{"formula": "CdF5InOZn", "sg": "Pc", "xc": "r²SCAN+rVV10", "bulk elastic modulus [GPa]": 60}
{"formula": "Gd3NO3", "sg": "R3m", "xc": "r2SCAN", "bulk elastic modulus [GPa]": 145}
{"formula": "C2Hf3Tl", "sg": "P6_3/mmc", "xc": "PBEsol", "bulk elastic modulus [GPa]": 161}
{"formula": "orthorhombic GeNi2", "xc": "r2SCAN", "bulk elastic modulus [GPa]": 185}
{"formula": "ScAl2C2", "sg": "P-3m1", "xc": "r²SCAN+D4", "bulk elastic modulus [GPa]": 171}
{"formula": "AlCr2Ga2La3O12", "sg": "I4_1/acd", "xc": "r2SCAN", "bulk elastic modulus [GPa]": 164}
{"formula": "C3Y4", "sg": "I-43d", "xc": "r2SCAN", "bulk elastic modulus [GPa]": 82}
{"formula": "GeN2Zn", "sg": "P-4m2", "xc": "r2SCAN", "bulk elastic modulus [GPa]": 191}
{"formula": "FOPbS2Sb3Se2", "sg": "C2/m", "xc": "r²SCAN+rVV10", "bulk elastic modulus [GPa]": 30}
{"formula": "Sn4AsP3", "sg": "R-3", "xc": "r²SCAN+rVV10", "bulk elastic modulus [GPa]": 22}
{"formula": "AlNaSn5", "sg": "P2_1", "xc": "r²SCAN+rVV10", "bulk elastic modulus [GPa]": 42}
{"formula": "C5Si2", "sg": "Pna2_1", "xc": "r2SCAN", "bulk elastic modulus [GPa]": 31}
{"formula": "SiS2", "sg": "Pna21", "xc": "r2SCAN", "bulk elastic modulus [GPa]": 29}
{"formula": "O6RuTiY", "sg": "P1", "xc": "r2SCAN", "bulk elastic modulus [GPa]": 138}
{"formula": "La2LiO3", "sg": "Immm", "xc": "PBEsol", "bulk elastic modulus [GPa]": 133}
{"formula": "B2Mg", "sg": "I4_1/amd", "xc": "r2SCAN", "bulk elastic modulus [GPa]": 160, "measured": "B2Mg (P6/mmm): bulk modulus = 151 GPa (X-ray powder diffraction in diamond anvil cell)"}
{"formula": "NbWC2", "sg": "P-6m2", "xc": "r2SCAN", "bulk elastic modulus [GPa]": 331}
{"formula": "InSbTa6", "sg": "Pm-3", "xc": "PBEsol", "bulk elastic modulus [GPa]": 193}
{"formula": "As2SeTe2", "sg": "P2_1/c", "xc": "r²SCAN+rVV10", "bulk elastic modulus [GPa]": 18}
{"formula": "Al4Co8FeSc3", "sg": "I4/mmm", "xc": "PBEsol", "bulk elastic modulus [GPa]": 171}
{"formula": "KAg3Sn4Ge3Si3As12", "sg": "P1", "xc": "r²SCAN+rVV10", "bulk elastic modulus [GPa]": 44}
{"formula": "ReTcW2", "sg": "Fm-3m", "xc": "PBEsol", "bulk elastic modulus [GPa]": 341}
{"formula": "CrLi2O3", "sg": "C2/m", "xc": "r2SCAN", "bulk elastic modulus [GPa]": 132}
{"formula": "AsCdHgI", "sg": "Pna2_1", "xc": "r²SCAN+rVV10", "bulk elastic modulus [GPa]": 18}